First-principles data

| Crystal | Symmetry | System | Functional | Remark | Result | experimental value |
|---|---|---|---|---|---|---|
| Pd4Al3Ge | R3 | - | DFT-r2SCAN | - | volume 14.6 Å³ per atom | - |
| ThSc2 (10-11) | R-3m | - | DFT-r2SCAN | - | work function 3.43 eV | - |
| chalcopyrite silver gallium selenide | - | start: HSE06 | G0W0 from HSE06 | - | least direct gap by G0W0 from HSE06 1.77 eV; excess of the least direct gap over the band gap by G0W0 from HSE06 0.00 eV | band gap 1.8 eV (chalcopyrite, 298 K, direct) |
| chalcopyrite silver aluminum telluride (110) | - | - | DFT-r2SCAN | - | surface energy 0.32 J/m² | - |
| ZrTa2C2 | C2/c | - | r²SCAN+DMFT at 600 K with a fixed double counting | - | magnetic ions' share of the states at the poorer edge of the gap by DMFT, taken as 0 if there is no gap or a wide band sets it 0.00 % | - |
| antifluorite magnesium silicide | - | - | DFT-r2SCAN | - | magnetic moment 0.00 μB per atom | - |
| Zr2Cu7 | C2/m | - | DFT-r2SCAN | - | formation energy -0.17 eV per atom | - |
| RbGa3 | I-4m2 | - | DFT-r2SCAN | - | volume 24.7 Å³ per atom | - |
| K2Pb2Se3 | C2/c | - | r²SCAN+rVV10 | - | shear modulus 10 GPa; Young's modulus 25 GPa | - |
| LaMnSi2 | Cmcm | - | revTPSS | - | formation energy -0.69 eV per atom | - |
| MnVO4 | Cmcm | - | r²SCAN+U | - | largest atomic moment 3.37 μB; magnetisation 0.00 T; lead of parallel spins over the best other order -41 meV per magnetic atom | - |
| Li2AgF5 | C2/c | - | DFT-r2SCAN | - | volume 11.7 Å³ per atom | - |
| LiCu2PS4 | I-42m | (001) surface | DFT-r2SCAN | - | surface energy 0.47 J/m² | - |
| CsB6 | Pm-3m | - | the RPA on the volume (on r²SCAN's orbitals) | - | volume by the RPA 11.67 Å³ per atom | - |
| MnSb2O6 | P321 | - | r²SCAN+U | the magnetic order is undecided | magnetic moment 0.19 μB per atom | saturation moment per atom 0.5444 μB (trigonal chiral layered, powder, in a saturating field, 2.4 K, pulsed-field magnetisation) |
| Mg3WN4 | Pmn21 | - | G0W0 from r²SCAN | - | calculated excess of the least direct gap over the band gap by G0W0, before the exciton 0.22 eV | - |
| Ca3BiP (310) | Pm-3m | - | r²SCAN+rVV10 | perhaps lowered by a distortion | surface energy 0.66 J/m² | - |
| Mn3Al (112) | I4/mmm | - | DFT-r2SCAN | - | work function 4.60 eV | - |
| MgGa2SnN4 | I-42m | - | AFQMC on cohesion (with the RPA's size correction) | - | cohesive energy by AFQMC 4.335 eV per atom; share of the cohesive energy that comes from correlation 49 % | - |
| wurtzite lithium chloride | - | start: r²SCAN | G0W0 from r²SCAN | - | least direct gap by G0W0 from r2SCAN 9.38 eV; excess of the least direct gap over the band gap by G0W0 from r2SCAN 0.00 eV | LiCl (NaCl structure, Fm-3m): band gap 9.4 eV |
| CaAg2Cd9 | I41/amd | - | DFT-HSE06 | - | calculated band gap 0.00 eV | - |
| SrPdGe3 | I4mm | - | r²SCAN+rVV10 | - | bulk modulus 83 GPa | - |
| CaBeSbH | P3m1 | - | DFT-r2SCAN | - | bulk modulus 56 GPa | - |
| DyFe4Al8 | I4/mmm | - | DFT-r2SCAN | 4f moments left out | magnetic moment 0.54 μB per atom | - |